First-principles data

1. Ag40ZrSi7O32 in Cm, No. 8: r2SCANh magnetic moment 0.00 μ_B/atom
2. lanthanum bismuth telluride (LaBi3Te6) in R3m, No. 160: r2SCAN+rVV10 formation energy per atom -0.62 eV/atom
3. barium indium niobate in Fm-3m, No. 225: hybrid DFT (HSE06) HSE06 Fermi surface complexity factor for electrons 4.2, HSE06 electron effective mass along the lightest direction 2.39 m_e, m_e* (HSE06, heaviest direction) 2.39 m_e, smallest HSE06-calculated vertical energy difference between the electron band and the next band near the CB edge 0.00 eV, assured electron complexity factor (HSE06) 4.2, assured conduction-band density of states effective mass at the HSE06 level 5.46 m_e
4. MnRu5Al4 in P4/mmm: DFT (r2SCAN) shear modulus μ 123 GPa, elastic modulus (E) 311 GPa
5. CaRh3Si2 in Imma: DFT (r2SCAN) mean formation energy of a set of vacancies 1.86 eV
6. scandium digermanide(150) surface in Cmcm, No. 63: DFT (r2SCAN) work function φ 4.30 eV
7. In2GeSe(110) surface in I-42d, No. 122: RPBE (remark: relaxed again to a volume 9% larger than its try's) E_ads(C) from RPBE 3.84 eV
8. TaW7 intermetallic in Im-3m, No. 229: DFT (r2SCAN) bulk modulus K 309 GPa
9. Sr2Mg2Zn15 intermetallic in R-3m, No. 166: DFT (r2SCAN) magnetic moment 0.00 μ_B/atom
10. Th7Co3 intermetallic in P6_3mc, No. 186: DFT (r2SCAN) shear modulus μ 23 GPa, elastic modulus (E) 62 GPa
11. Sr8PbY3Cu8Nb4O32 in Immm, No. 71: DFT (r2SCAN) crystallographic density D_x 6.15 g/cc, energy above the convex hull of competing phases 32 meV atom⁻¹, cohesive energy 5.65 eV/atom, density of states at the Fermi energy 0.11 per eV per atom
12. thallium lead beryllium fluoride (Tl2PbBe2F8) in R-3m, No. 166: r2SCAN+rVV10 formation energy per atom -2.87 eV/atom
13. hafnium tritelluride(10-3) surface in P2_1/m, No. 11: DFT (LDA) (remark: perhaps lowered by a distortion) surface energy 0.28 J m-2
14. β-Si3N4 in P63/m, (11-20) surface: DFT (r2SCAN) IP 5.22 eV
15. manganese scandium oxide (Mn2ScO6) in P-31m, No. 162: DFT (r2SCAN) computed energy gap 0.00 eV
16. TbCu16Au4In3 in P-43m, (111) surface, slab: large: DFT (r2SCAN) r²SCAN adsorption energy of H -0.63 eV, r²SCAN adsorption energy of S -1.74 eV, r²SCAN adsorption energy difference ΔE_H* − ΔE_S* 1.11 eV
17. Pd12PbBi3 intermetallic in Pmm2, No. 25: DFT (r2SCAN) bulk modulus K 140 GPa
18. La3Ir2 intermetallic in R-3, No. 148: DFT (r2SCAN) formation energy per atom -0.73 eV/atom
19. AgCuHgSnSe4 in I-4, No. 82: r2SCANh mean atomic volume 26.2 Å^3/atom
20. SrNi2Zn in Pmma: DFT (r2SCAN) formation energy per atom -0.15 eV/atom
21. Mg4Al6O12S(111) surface in I-43m, No. 217: DFT (r2SCAN) (remark: may be polar) surface energy 1.75 J m-2
22. alpha-NaFeO2-type SrHfN2 in R-3m: r2SCAN, averaged at 300 K, over all directions average hole effective mass 0.53 m_e
23. W2N in P63/mmc: DFT (r2SCAN) shear modulus μ 141 GPa, elastic modulus (E) 376 GPa [observed: W2N (fcc, Fm-3m): Young's modulus = 388 GPa (N-deficient film, residual compressive stress 1.78 GPa)]
24. strontium peroxide in Immm, No. 71: DFT (r2SCAN) formation energy per atom -2.08 eV/atom [observed: SrO2 (tetragonal, I4/mmm): formation enthalpy = -153.2 kcal/mol (298 K)]
25. BaNi intermetallic in R-3m, No. 166: r2SCAN+rVV10 (remark: the magnetic order is undecided) site magnetic moment (max.) 0.34 Bohr magnetons, J_s 0.00 T, abs((N_↑ − N_↓)/(N_↑ + N_↓)) at E_F 0.00 %, energy by which FM order is favored over the best competing order -1 meV per magnetic atom
26. potassium sodium magnesium oxide (KNaMg3O4) in Cm, No. 8: DFT (r2SCAN) bulk modulus K 82 GPa
27. cerium cobalt arsenide (CeCo2As2) in I4/mmm, No. 139: DFT (r2SCAN) (remark: the magnetic order is undecided) magnetic moment 0.29 μ_B/atom [observed: saturation moment per atom = 0.2 μB (single crystal, 2 K, magnetization against field)]
28. calcium palladium silicide (CaPd4Si2) in P4_2/mnm, No. 136, (211) slab: DFT (r2SCAN) surface energy 1.29 J m-2
29. silver scandium chloride (Ag3ScCl6) in R-3, No. 148: r2SCAN+rVV10 crystallographic density D_x 4.22 g/cc, cohesive energy 3.55 eV/atom
30. Ti4NbIn3 intermetallic in P4/mmm, No. 123, slab: large: DFT (r2SCAN) r²SCAN adsorption energy of F -2.954 eV
31. TlGa15Ge8S8 in C2, No. 5: r2SCANh computed band gap with SOC 1.51 eV, crystallographic density D_x 4.84 g/cc, energy above the convex hull of competing phases 38 meV atom⁻¹
32. α-potassium nitrate(100) surface in Pnma, No. 62: band alignment in G0W0 (on r2SCAN's bands) (remark: about 0.5 eV less on a face of like energy) G0W0 ionization potential of the most stable surface 9.10 eV, E_vac − E_CBM (G0W0, most stable face) 1.47 eV